* CoFeNiPt (Pmmm), +2.4% biaxial strain in the (010) plane: GGA-PBEsol maximum first-shell bond length around cobalt 2.632 Å, (010) out-of-plane strain -2.906 %
* cuprite-type silver oxide, +1.6% biaxial strain in the (001) plane: LDA calculated bandgap 0.00 eV; vs observed: unstrained Ag2O (Pn-3m): band gap = 1.2 eV (300 K)
* Ga2CS (P3m1): LDA harmonic average of the effective mass of holes over crystal directions 0.355 m₀
* Pb4S3Se (P4/mmm): rev-vdW-DF2 V/N 27.2 Å³ per atom
* Ge2Sb3ScSe4Te4 (Cm): PET-OMAD-S (machine-learned potential) min. optical phonon freq. at Γ (imag. as negative) -85.01 cm^-1
* PdSi4Ti (Amm2): r²SCAN calculated bandgap 0.00 eV
* AlBN2 (P-6m2): LDA V/N 10.8 Å³ per atom
* NS3Zn (C2/m): vdW-DF-cx (remark: doubtful: it includes the strain energy of another functional's geometry) heat of formation 0.02 eV per atom
* CoCs3CuO4 (Cmcm): r²SCAN highest spin magnetic moment among all atomic sites 1.720 Bohr magnetons
* AsSe3Sn, 2D slab, +4.8% uniaxial strain in its plane, at right angles to a shortest lattice vector, other dimensions held: LDA valence band maximum below the vacuum level 5.48 eV
* zinc-blende indium phosphide (F-43m), +1% biaxial strain in the (001) plane, other dimensions held: PBE+D3 strain energy 2.166 meV atom⁻¹, mean in-plane normal stress in the tension-positive convention 1.286 GPa
* SnSi7 (P3m1): GGA-PBEsol V/N 21.6 Å³ per atom
* Mo3Te8W (Pmm2), -1% uniaxial strain along [001]: rev-vdW-DF2 (remark: doubtful) harmonic average of the effective mass of holes over crystal directions 0.663 m₀
* CdMnO2 (R-3m), -1.2% biaxial strain in the (0001) plane: r²SCAN highest spin magnetic moment among all atomic sites 4.501 Bohr magnetons
* GaInSb2 (P3m1): GGA-PBE bulk modulus B 39 GPa
* AgGeKS3 (P2_1): GGA-PBE (remark: doubtful) harmonic average of the effective mass of holes over crystal directions 2.684 m₀
* GaN8ScY6 (P2/m): GGA-PBE harmonic average of the effective mass of holes over crystal directions 0.380 m₀
* GeNb3Si3Ta (Pm), +2.4% uniaxial strain along [001]: PET-MAD-S 1.6 (machine-learned potential) (remark: doubtful: it relaxed to a cell whose proportions differ from the given one's by over 8%) strain energy 3.183 meV atom⁻¹, applied uniaxial stress (σ > 0 for tension) 2.919 GPa
* Ag2Y (P6/mmm): GGA-PBEsol heat of formation -0.28 eV per atom; vs observed: Ag2Y (I4/mmm): formation enthalpy = -79.8 kJ/mol (high-temperature direct synthesis calorimetry)
* AlAsBSb (Pmm2): r²SCAN V/N 20.8 Å³ per atom
* h-BN (P63/mmc), +2% biaxial strain in the (0001) plane, other dimensions held: rev-vdW-DF2 average electron effective mass 0.52 m₀
* yttrium oxyselenide (P-3m1), +1% uniaxial strain along [0001]: SevenNet-l3i5 (machine-learned potential) V/N 17.7 Å³ per atom
* GeSi4C5 (P3m1), +0.5% biaxial strain in the (0001) plane: PBE+D3 calculated smallest direct gap 2.811 eV
* Ge3Si5 (P-43m), -2% biaxial strain in the (110) plane: GFN1-xTB (tight binding) V/N 22.3 Å³ per atom